DFT results

As measured, TaO2 (I41/a) at ambient pressure has a volume of 11.31 Å³/atom (diffraction). AM05 gives rutile TaO2 [P42/mnm] (at 6 GPa) a volume of 11.4 Å3/atom. PBE+D3(BJ) predicts that BiSb3Te6 [R3m] (-0.5% uniaxial strain along [1-100]) has a volume of 31.9 Å3/atom. DFT (PBEsol) predicts that BaSrV2O6 [Fm-3m] has a volume of 11.6 Å3/atom. MACE-MPA-0 (machine-learned potential) gives LiNbSe3 [P4mm] a volume of 30.3 Å3/atom. When PbTiO3 (P4mm) is measured, the volume is 12.66 Å³/atom (90 K, diffraction). vdW-DF-C09 gives PbTiO3 [P4mm] a volume of 12.3 Å3/atom. In experiments on unstrained Sb2Se3 (Pnma), the volume is 27.09 Å³/atom (diffraction). MACE-MPA-0+D3(BJ) (machine-learned potential) gives antimonselite (Sb2Se3) (+2% biaxial strain in the (100) plane) a volume of 28.0 Å3/atom. DFT (PBE) predicts that Co2SSb2O [Pm] (+1.5% biaxial strain in the (010) plane) has a volume of 16.3 Å3/atom. MACE-MPA-0 (machine-learned potential) gives Ta2NbN3 [Imm2] a volume of 11.4 Å3/atom. PET-OMat-S (machine-learned potential) gives NaAs [P212121] a volume of 24.9 Å3/atom. RPBE predicts that Ba2ZrPbO6 [P4/mmm] has a volume of 16.3 Å3/atom. MACE-MPA-0+D3(BJ) (machine-learned potential) predicts that InAl7N8 [P3m1] (+1% biaxial strain in the (10-10) plane) has a volume of 11.1 Å3/atom. GFN1-xTB (tight binding) gives In4PAs2Sb [Pmm2] a volume of 29.2 Å3/atom. PBE+U gives RbVF6 [P42/mcm] a volume of 18.4 Å3/atom. PET-MAD-S 1.6 (machine-learned potential) gives G-phase Zr6Co7Al16 (-1% uniaxial strain along [001]) a volume of 14.8 Å3/atom. DFT (PBEsol) gives In2GaAs2P5 [R3m] a volume of 22.8 Å3/atom. In the lab, Cs2AgInCl6 (Fm-3m) shows a volume of 28.68 Å³/atom (213 K, diffraction). optB88-vdW predicts that Cs2AgInCl6 double perovskite [Fm-3m] has a volume of 29.4 Å3/atom. MACE-MPA-0 (machine-learned potential) predicts that TaNbMn2Ru4 [R-3m] (-3% biaxial strain in the (0001) plane) has a volume of 14.5 Å3/atom. DFT (PBE) gives ScIn3O6 [P-3m1] (-1.6% uniaxial strain along [11-20]) a volume of 13.6 Å3/atom. DFT (PBEsol) gives PCoO3 [P4mm] (at 5 GPa) a volume of 9.7 Å3/atom. PBE+D3(BJ) gives ScVAs2Br2 [Pm] (+1% uniaxial strain along [010]) a volume of 22.9 Å3/atom. DFT (PBEsol) gives CdTiSb2 [R3m] a volume of 25.4 Å3/atom. PET-OMAD-S+D3(BJ) (machine-learned potential) predicts that InGaSe2 [P-3m1] (-2.4% biaxial strain in the (0001) plane) has a volume of 24.3 Å3/atom. vdW-DF-cx gives W3Ni2 [P4/mmm] a volume of 13.7 Å3/atom. Experimentally, BP (F-43m) has a volume of 11.68 Å³/atom (diffraction). DFT (PBEsol) gives wurtzite BP [P63mc] a volume of 11.6 Å3/atom. MACE-MPA-0 (machine-learned potential) predicts that InGaAl2O6 [R3] (-1.2% biaxial strain in the (0001) plane) has a volume of 9.9 Å3/atom. In experiments on Ta (Im-3m), the volume is 18.06 Å³/atom (diffraction). optB88-vdW gives bcc Ta a volume of 18.2 Å3/atom. PET-OMAD-S (machine-learned potential) predicts that ordered Sn0.5Ge0.5O2 [I-4m2] (+1.2% uniaxial strain along [001]) has a volume of 12.2 Å3/atom. DFT (PBEsol) predicts that TiSi2O6 [C222] (at 6 GPa) has a volume of 14.9 Å3/atom. DFT (PBE) gives γ-Ge3N4 [Fd-3m] a volume of 10.4 Å3/atom. As measured, unstrained Sb2Te3 (R-3m) has a volume of 31.97 Å³/atom (302 K, diffraction). PBE+D3(BJ) predicts that Sb2Te3 [R-3m] (+4.5% uniaxial strain along [11-20]) has a volume of 31.9 Å3/atom. EAM (force field) gives Ag4CuAl5 [P-6m2] (remark: doubtful: it relaxed to a cell whose proportions differ from the given one's by over 8%) a volume of 16.3 Å3/atom. PBE+D3(BJ) gives WMoS2Te2 [P-6m2] a volume of 20.5 Å3/atom.